formula; space group; system; observed; method; remark; result
Hf2P; P-62m, No. 189; -; -; r2SCAN meta-GGA; -; "lattice constant a 7.056 Å; c lattice constant 3.695 Å; calculated density 12.13 g/cm³; average nearest-neighbor distance 2.680 Å; shortest center-to-vertex distance in the P coordination polyhedron 2.573 Å; longest P bond length in the first coordination shell 2.886 Å"
NiSn2Zn; P-3m1, No. 164; biaxially strained by -1% in the (0001) plane; -; DFT-LDA; -; lowest zone-center optical phonon frequency (negative if imaginary) 142.3 1/cm
C3NbTa2Ti; R3m, No. 160; 10 GPa; -; DFT (PBE); -; volume per atom 12 Å^3/atom
O6Pb2ScTa; P4/mmm, No. 123; initialized in the P4/mmm phase; -; r2SCAN meta-GGA; doubtful; me* 0.47 mₑ
NaLaTi2O6; I-42m; -; -; DFT (PBEsol); doubtful; hole effective mass (harmonic mean over directions) 1.939 mₑ
ordered W0.5Mo0.5SeTe; P-6m2, No. 187; -; -; PBE+rVV10L; -; volume per atom 23 Å^3/atom
tetragonal hafnium(IV) oxide; -; 12 GPa; HfO2 (phase not stated): band gap = 6.0 eV (gate dielectric); r2SCAN meta-GGA; -; theoretical Eg 5.2 eV
TiTaO4; Cmmm; -0.5% biaxial strain in the (100) plane; -; DFT-LDA; -; theoretical Eg 0.0 eV
B2 ScRu; Pm-3m; at 4 GPa; ScRu (Pm-3m) at ambient pressure: volume = 16.43 Å³/atom (diffraction); TPSS; -; volume per atom 16 Å^3/atom
SbSe4V; -; ultrathin sheet; -; DFT (PBE); -; "average DOS within approximately ±0.2 eV of the Fermi level 0.599 states/eV per atom; maximum local spin moment 0.873 μ_B"
Al2FeLa3O9; P4/mmm, No. 123; -; -; SevenNet-0 (machine-learned potential); -; lowest zone-center optical phonon frequency (negative if imaginary) 49.43 1/cm
GaN3ScY; I4mm, No. 107; -; -; DFT (PBEsol); -; volume per atom 12 Å^3/atom
BiPSr3; P-6m2, No. 187; -; -; PBE+D3(BJ); -; ΔHf -0.7 eV atom⁻¹
PtRu9; P-6m2, No. 187; 4.5 GPa; -; DFT (PBE); -; average DOS within approximately ±0.2 eV of the Fermi level 0.857 states/eV per atom
demicheleite-(Cl) (bismuth thiochloride); Pnma, No. 62; uniaxial ε_[001] = +4.5%, ε⊥ = 0; -; PBE+D3(BJ); -; "average nearest-neighbor distance 2.729 Å; shortest center-to-vertex distance in the S coordination polyhedron 2.633 Å; longest S bond length in the first coordination shell 2.724 Å"
S4SnZr; C2/m, No. 12; -; -; PBE+D3(BJ); -; ΔHf -1.0 eV atom⁻¹
rock salt hafnium(III) nitride; Fm-3m, No. 225; biaxially strained by -1.6% in the (001) plane; unstrained HfN (Fm-3m): volume = 11.53 Å³/atom (diffraction); revPBE; -; volume per atom 12 Å^3/atom
ordered PbSe0.8Te0.2; C2/m, No. 12; -; -; DFT (PBEsol); -; "lattice constant a 14.44 Å; cell length b 4.357 Å; c lattice constant 10.67 Å; calculated density 8.409 g/cm³; average nearest-neighbor distance 3.049 Å; ∠(a, c) of the conventional cell 119.5 °"
hexagonal La2O3; P-3m1; -; La2O3 (C-form, Ia-3): optical gap = 5.6 eV (film, onset of strong absorption, UV absorption edge); GW (G0W0@PBE); -; theoretical smallest direct gap 5.798 eV
IrLi4O6Ru; C2, No. 5; -; -; HSE06 hybrid DFT; -; magnetic moment per atom 0.2 μB/atom
Al2NiTi; I4/mmm, No. 139; +1.5% strain applied along the [001] axis; -; DFT (PBEsol); -; theoretical Eg 0.0 eV
C2Nb6Ni3V3; Imm2, No. 44; -; -; DFT (PBE); -; "lattice constant a 8.173 Å; cell length b 8.201 Å; c lattice constant 11.60 Å"
HfZrTi2O8; C2/m; +0.5% biaxial strain in the (100) plane; -; r2SCAN meta-GGA; -; "lattice constant a 9.374 Å; cell length b 6.254 Å; c lattice constant 4.741 Å; calculated density 5.896 g/cm³; average nearest-neighbor distance 1.992 Å; shortest center-to-vertex distance in the Hf coordination polyhedron 2.056 Å"
YTaO4; P-4m2; at 4 GPa; YTaO4 (P2/c) at ambient pressure: volume = 12.25 Å³/atom (diffraction); DFT (PBEsol); -; volume per atom 11 Å^3/atom